Q: What does AM05 give for beta-iron(III) oxide?
A: The electronic density of states near the Fermi level (within about 0.4 eV) is 1.264 states/eV per atom, the spin polarisation in the vicinity of the Fermi level is -35.15 % and the maximum local spin moment is 3.648 μ_B.
Experimentally, Fe2O3 (Ia-3) has an ordered moment of 4.02 μB (for Fe, 10 K, neutron powder diffraction).

Q: What does HSE06 hybrid DFT give for TiNiGe half-Heusler (+0.8% uniaxial strain along [111])?
A: The calculated band gap Eg is 0.83 eV.

Q: What does DFT-LDA give for BaSrLaBiO6 (Cm) (on the lattice of BaSrLaTaO6)?
A: The electron effective mass m* is 0.49 m_0.

Task: estimate the HSE06 hybrid DFT result for PbMnZnF6 (P312, no. 149) (on the lattice of BaMnZnF6).
Answer: mean distance to the closest neighbouring atom 2.139 Å and average nearest-neighbor distance at the 6-coordinate Pb site 2.565 Å

Task: estimate the DFT (PBEsol) result for CrFe3S4 (P-43m, no. 215).
Answer: volume 16.1 Å^3/atom

Q: What does r2SCAN meta-GGA give for ZrFeRhTl (F-43m, no. 216)?
A: The C44 is 93.68 GPa, the VRH Poisson's ratio is 0.301, the polycrystalline longitudinal sound velocity is 4.945 km s⁻¹, the transverse acoustic velocity vT in polycrystalline form is 2.640 km s⁻¹ and the θD from the mean sound velocity is 345.5 K.

Task: estimate the DFT-LDA result for W2Mn3Co (R-3m, no. 166) (remark: doubtful: it includes the strain energy of another functional's geometry).
Answer: formation enthalpy -0.13 eV/atom

Task: estimate the SevenNet-0+D3(BJ) (machine-learned potential) result for CdSnZn2O4 (Imm2, no. 44).
Answer: volume 15.1 Å^3/atom

Task: estimate the DFT (PBEsol) result for NiTl2F6 (P-3m1) (on the lattice of PdTl2F6).
Answer: calculated minimum direct energy gap 1.226 eV

Q: What does r2SCAN meta-GGA give for Pd2Ge (P4/nmm, no. 129) (-1.2% biaxial strain in the (001) plane)?
A: The lattice parameter a is 3.762 Å, the lattice parameter c is 6.482 Å, the crystal density is 10.33 g/cm³, the mean distance to the closest neighbouring atom is 2.452 Å, the min. Pd–1NN distance is 2.415 Å and the distance from Pd to its farthest first-shell neighbor is 3.035 Å.
When unstrained Pd2Ge (Fe2P type, P-62m) is measured, the density is 10.69 g/cm³ (X-ray density).

Q: What does PBEsol+DMFT give for BiCrCl6 (C2)?
A: The long-time d-shell moment in the paramagnet (maximum over sites) is 3.037 μ_B and the max. d-shell μ_inst is 3.192 μ_B.

Task: estimate the DFT-LDA result for PbHg2S3 (Cc).
Answer: calculated band gap Eg 0.72 eV

Task: estimate the DFT (PBEsol) result for C15 ZrCr2 (Fd-3m).
Answer: incompressibility 194 GPa
In experiments on ZrCr2 (Fd-3m), the bulk modulus is 162 GPa (C15).

Task: estimate the LDA (VWN) result for Mn2FePtPd2 (P4mm, no. 99) (+1.5% uniaxial strain along [110]) (remark: not the ground state).
Answer: magnetic moment 2.01 μB/atom

Task: estimate the DFT-LDA result for wurtzite-stannite MgCu2SiS4 (+1.5% biaxial strain in the (100) plane, other dimensions held).
Answer: electron effective mass m* 0.23 m_0

Task: estimate the DFT (PBEsol) result for Lu2NiAl4Si2 (I4/mmm, no. 139).
Answer: formation enthalpy -0.60 eV/atom